ZrTiN (Cmmm) / PBEsol / lattice parameter a 6.948 angstrom / b-axis length 7.610 angstrom / unit cell dimension c 3.143 angstrom / theoretical density 6.119 g/cm^3 / average nearest-neighbour interatomic distance 2.136 angstrom / shortest interatomic distance 2.090 angstrom
rock-salt KCl (Fm-3m) / PBEsol / lattice parameter a 6.244 angstrom / theoretical density 2.034 g/cm^3 / average nearest-neighbour interatomic distance 3.122 angstrom / mean interatomic distance between chlorine and its 6 nearest neighbouring atoms 3.122 angstrom; vs measured: a = 6.3 Å (298 K), density 1.98 g/cm³ (cubic, 298 K)
C49 HfSi2 (Cmcm) / PBEsol / lattice parameter a 3.654 angstrom / b-axis length 14.38 angstrom / unit cell dimension c 3.636 angstrom / theoretical density 8.160 g/cm^3 / average nearest-neighbour interatomic distance 2.554 angstrom / shortest interatomic distance 2.409 angstrom; vs measured: a = 3.672, b = 14.57, c = 3.641 Å (diffraction, on the paper's own axes), density 8.02 g/cm³
t-zirconia, substitutional Hf on the Zr site (Hf$_{\mathrm{Zr}}$), 1-in-8 replacement / r2SCAN / lattice parameter a 3.598 angstrom / unit cell dimension c 5.220 angstrom / average bond length at the dopant site (4 nearest neighbors) 2.052 angstrom / change in average atomic volume -0.393 %
Si4 Ta2 Ti1 W1 (Pmm2), substitutional Nb on the Ta site (Nb$_{\mathrm{Ta}}$) (next to 6 Si, 2 Ta and 4 W), 1-in-8 replacement / PBE / lattice parameter a 3.009 angstrom / b-axis length 7.992 angstrom / unit cell dimension c 5.166 angstrom / average bond length at the dopant site (12 nearest neighbors) 2.813 angstrom / change in average atomic volume 0.122 %
Pd1 Sb1 Te1 (P2$_1$3) / PBE / lattice parameter a 6.637 angstrom / theoretical density 8.082 g/cm^3 / average nearest-neighbour interatomic distance 2.741 angstrom / shortest interatomic distance 2.726 angstrom; vs measured: a = 6.536 Å (diffraction)
Al2 La1 O6 Y1 (Imm2) / r2SCAN / lattice parameter a 5.297 angstrom / b-axis length 7.481 angstrom / unit cell dimension c 5.318 angstrom
Hf1 Mo1 N2 (P$\bar{6}$m2), substitutional Cr on the Mo site (Cr$_{\mathrm{Mo}}$), 1-in-9 replacement / PBEsol / lattice parameter a 2.980 angstrom / unit cell dimension c 5.487 angstrom / average bond length at the dopant site (6 nearest neighbors) 2.208 angstrom / change in average atomic volume -0.179 %
yttrium sesquichloride (Y$_2$Cl$_3$) (C2/m) / PBE / lattice parameter a 15.93 angstrom / b-axis length 3.850 angstrom / unit cell dimension c 10.40 angstrom / theoretical density 3.426 g/cm^3 / average nearest-neighbour interatomic distance 2.743 angstrom / conventional unit-cell parameter β 120.3 degrees; vs measured: a = 15.144, b = 3.825, c = 10.077 Å (powder, Guinier X-ray diffraction, on the paper's own axes)
Al1 As1 In1 Sb1 (P3m1) / PBEsol / lattice parameter a 4.321 angstrom / unit cell dimension c 7.079 angstrom
BiSbTe3 (R3m) / PBE+D3(BJ) / lattice parameter a 4.321 angstrom / unit cell dimension c 30.00 angstrom / theoretical density 7.328 g/cm^3 / average nearest-neighbour interatomic distance 3.058 angstrom / average interlayer distance d 10.00 angstrom
Ag2 Sn1 Te4 Zn1 (I$\bar{4}$), substitutional In on the Sn site (In$_{\mathrm{Sn}}$), 1-in-4 replacement / PBEsol / lattice parameter a 6.301 angstrom / unit cell dimension c 12.51 angstrom / average bond length at the dopant site (4 nearest neighbors) 2.796 angstrom / change in average atomic volume -0.425 %